Computed values

Within PBE+D3, InBr (Cmcm) is found to have a static k value of 36.6. In the lab, it shows a static permittivity of 34.7.
Within LDA, beryllonite (sodium beryllium phosphate) is found to have a static k value of 6.5.
wurtzite zinc(II) sulfide (P6_3mc) was studied in BLYP, where its static k value equals 9.9. When ZnS (F-43m) is measured, the static permittivity is 8.9 (300 K, oscillator fit to infrared reflectivity).
chalcopyrite zinc silicon arsenide (I-42d) was studied in BLYP, where its static k value equals 16.7.
Within HSE06+D3, α-germanium monosulfide (remark: D3 may have made this false) is found to have a static k value of 17.4. Experimentally, it has a static permittivity of 25.1 (along c).
Within BLYP, C (Fd-3m) is found to have a static k value of 5.8. Experimentally, it has a static permittivity of 5.7 (cubic).
cubic zinc(II) selenide was studied in PBE+D3, where its static k value equals 10.2. In experiments on ZnSe (F-43m), the static permittivity is 9.2 (300 K).
rock-salt magnesium sulphide was studied in r²SCAN, where its static k value equals 14.4. In the lab, it shows a static permittivity of 11 (rock salt).